With HISS, we obtain for a (101) film of PdAuAl4 (about 14 Å thick ({111} on the underlying cubic axes), with Sn for the outermost Al) a computed E_g of 0.00 eV. Calculations on Ga3Al2N3Sb2 (Cm) with HSE06 yield a computed E_g of 0.00 eV. When SnO2 (Pbcn) is measured, the band gap is 3.74 eV (film, optical transmission). Calculations on α-PbO2-type SnO₂ (Pbcn) with HSE06 yield a computed E_g of 3.20 eV. With MS1, we obtain for the (101̄1) face of Mg₂Sc₂Pt₃ (R3̄m) (d_slab = 11.6 Å) a computed E_g of 0.00 eV. With PBEsol, we obtain for the (10-11) surface of Sn2Se3 (R-3c) (8.7 Å film) a computed E_g of 0.00 eV. With vdW-DF3-opt1, we obtain for the (100) face of ZrIrCu (Cmcm) (d_slab = 8.4 Å) a computed E_g of 0.00 eV. Calculations on InGa₃Se₃S (Pm) with HSE06+D3 yield a computed E_g of 1.81 eV. Calculations on the (100) surface of NiAgIn2 (Imm2) (8.8 Å film) with HSE06 yield a computed E_g of 0.00 eV. Calculations on Hg₂Zn₂SeTe₃ (P3m1) with EV93 (remark: doubtful: so small a gap may close between the k-points) yield a computed E_g of 0.02 eV. Calculations on the (100) face of Y₈IrZn₂ (C2/m) (d_slab = 8.4 Å) with vdW-DF yield a computed E_g of 0.00 eV. Calculations on the (001) face of ZrGa₂Al₃ (C2/c) (d_slab = 7.8 Å) with r²SCAN+SOC yield a computed E_g of 0.00 eV. With LDA, we obtain for the (112̄0) face of ordered PbS₀.₂Te₀.₈ (R3̄m) (d_slab = 9.0 Å) a computed E_g of 0.96 eV. With HSE06+D3, we obtain for Mo₂SSeTe₂ (C2/m) a computed E_g of 0.82 eV. With HSE03, we obtain for the (001) face of orthorhombic perovskite CaZrO₃ (d_slab = 5.6 Å) a computed E_g of 4.49 eV. With PBEsol, we obtain for the (100) surface of RbK2PtO4 (I-4m2) (6.3 Å film) a computed E_g of 0.00 eV. Calculations on a (11-20) film of LaFe₂Si (slab thickness of about 8 Å, indexed in the ordered cell, Fe atoms nearest the surface replaced with Mn) with HSE12s yield a computed E_g of 0.00 eV.